hexagonal Mn3Sn (space group P63/mmc) | PBEsol | electronic DOS in a window of about ±0.4 eV centered on the Fermi energy 1.250 states/eV per atom | spin polarisation near the Fermi level 31.95 % | largest local spin magnetic moment μ_spin 1.647 μB; vs expt.: ordered moment = 3 μB (hexagonal, AB-stacked breathing kagome, for Mn, neutron diffraction)
NbV2 (space group Fd-3m), substitutional titanium impurity at the niobium site, 1 in 8 | HSE06 | electronic DOS in a window of about ±0.4 eV centered on the Fermi energy 1.138 states/eV per atom
YFeSi (space group P4/nmm) | PBEsol | electronic DOS in a window of about ±0.4 eV centered on the Fermi energy 0.941 states/eV per atom
LaPtPdIn (space group P-6m2), substitutional gold impurity at the platinum site, 1 in 8 | HSE06 | electronic DOS in a window of about ±0.4 eV centered on the Fermi energy 0.408 states/eV per atom
Zr6FeBi2 (space group P31m) | r2SCAN | electronic DOS in a window of about ±0.4 eV centered on the Fermi energy 0.916 states/eV per atom
Mg2Ga (space group P63/mmc), In substituting for Mg, 1 in 36 | BLYP | electronic DOS in a window of about ±0.4 eV centered on the Fermi energy 0.386 states/eV per atom
A15 Nb3Al (space group Pm-3n), substitutional lithium impurity at the aluminum site, 6.25% Li | HSE12s (remark: doubtful: the cells may differ in a second way, such as a distortion that only some of them made, so their differences needn't come from the stated change) | electronic DOS in a window of about ±0.4 eV centered on the Fermi energy 0.956 states/eV per atom
Ir4MgCd2Si (space group Amm2) | r2SCAN-L | electronic DOS in a window of about ±0.4 eV centered on the Fermi energy 0.404 states/eV per atom
Hf2Zr4CN5 (space group Pmmm), substitutional oxygen impurity at the nitrogen site (site 1 of 3), 1 in 20 | HSE06 | electronic DOS in a window of about ±0.4 eV centered on the Fermi energy 0.271 states/eV per atom
ZrAg3S4 (space group P-43m), neutral silver vacancy, 32-atom cell | MVS | electronic DOS in a window of about ±0.4 eV centered on the Fermi energy 0.692 states/eV per atom
Ba4AgZn (space group P4/mmm) | optB88-vdW | electronic DOS in a window of about ±0.4 eV centered on the Fermi energy 1.070 states/eV per atom
RbMnP (space group P4/nmm), neutral interstitial hydrogen, 24-atom cell | PBEsol (remark: doubtful: the run may have ended in a false, metastable or unconverged electronic or spin state) | electronic DOS in a window of about ±0.4 eV centered on the Fermi energy 0.720 states/eV per atom | spin polarisation near the Fermi level -47.68 % | cell spin magnetic moment 13.16 μB | largest local spin magnetic moment μ_spin 1.684 μB
V3C2 (space group Cmcm), substitutional iron impurity at the vanadium site (4-fold site), 1 in 18 | HSE06 | electronic DOS in a window of about ±0.4 eV centered on the Fermi energy 0.395 states/eV per atom
Nb2W2CN3 (space group P3m1), substitutional titanium impurity at the niobium site (site 1 of 4), 25% Ti | AM05 | electronic DOS in a window of about ±0.4 eV centered on the Fermi energy 0.245 states/eV per atom
Ta5MoN6 (space group P31m) | HISS | electronic DOS in a window of about ±0.4 eV centered on the Fermi energy 0.196 states/eV per atom
RuCoAl2 (space group Cmmm) | AM05 | electronic DOS in a window of about ±0.4 eV centered on the Fermi energy 0.631 states/eV per atom